DFT results

## Sc3N in R-3c, no. 167
HSE06 hybrid DFT results
DOS within ~0.2 eV of E_F: 0.699 states/eV per atom

## Au2SnGeBr6 in R-3, no. 148
DFT (PBEsol) results
reciprocal of the direction-averaged inverse hole effective mass: 0.232 m_0

## TiGeN2O in Cc, no. 9
HSE06 hybrid DFT results
calculated energy gap: 4.00 eV

## Ca2AuO2Br in R-3m, no. 166, -4.5% biaxial strain in the (0001) plane
DFT-LDA results
strain energy E_s: 34.21 meV/atom
average in-plane stress (tensile positive): -6.782 GPa

## NbZrTa2Si2 in Fmm2, no. 42, on the lattice of HfZrTa2Si2
vdW-DF-cx results
DOS within ~0.2 eV of E_F: 0.650 states/eV per atom

## WRu3 in P63/mmc, no. 194
TM results
remark: doubtful: it includes the strain energy of another functional's geometry
ΔE_f: -0.05 eV per atom

## Sb2S3 in P21/c, no. 14, -1.6% biaxial strain in the (010) plane
rVV10 results
remark: without LO-TO splitting
maximum zone-center phonon frequency (no LO-TO splitting): 320 cm-1

## ZnGa2GeN4 in I-42m
HSE03 results
calculated direct band gap: 2.762 eV
experimental value: ZnGa2GeN4 (alloy, P63mc): band gap 3.02 eV

## Li2O in P42/mnm, no. 136, -0.75% uniaxial strain along [100]
HSE12s results
calculated energy gap: 5.50 eV
experimental value: unstrained Li2O (Fm-3m): band gap 8.0 eV

## RuSi in R-3m, no. 166
r2SCAN meta-GGA results
single-crystal elastic constant C33: 388.8 GPa
single-crystal elastic constant C44: 163.0 GPa
Poisson's ratio (Hill): 0.313
longitudinal wave speed c_L in a polycrystal: 7.151 km s⁻¹
polycrystalline transverse sound velocity: 3.734 km s⁻¹
Debye temperature from elastic constants: 537.3 K

## LaLuS3 in Pnma
HSE06 hybrid DFT results
remark: without LO-TO splitting
maximum zone-center phonon frequency (no LO-TO splitting): 348 cm-1

## MgZn3O4 in P-43m, -4.5% uniaxial strain along [001]
MN15 results
calculated direct band gap: 4.727 eV
experimental value: Mg0.25Zn0.75O (alloy, wurtzite, P63mc): band gap 3.8 eV (film, 300 K, optical absorption)

## Heusler ZrRu2Sn, -1% biaxial strain in the (001) plane
MACE-MPA-0 (machine-learned potential) results
strain energy E_s: 2.944 meV/atom
average in-plane stress (tensile positive): -2.778 GPa

## SrBaF4 in R-3m, no. 166
r2SCAN meta-GGA results
lowest zone-center optical phonon frequency (negative if imaginary): 79.44 cm-1
average κ_L at 300 K: 5.065 W/(m·K)
300 K lattice thermal conductivity (LTC) transverse to the c axis: 5.100 W/(m·K)
κ_L,c(300 K): 4.995 W/(m·K)
average lattice thermal conductivity of the isotopically pure crystal at 300 K: 5.074 W/(m·K)

## Hf2Nb5VS12 in P1
r2SCAN meta-GGA results
remark: doubtful
reciprocal of the direction-averaged inverse hole effective mass: 6.477 m_0

## BaGeAs in P-6m2, no. 187
DFT (PBEsol) results
remark: without LO-TO splitting
maximum zone-center phonon frequency (no LO-TO splitting): 188 cm-1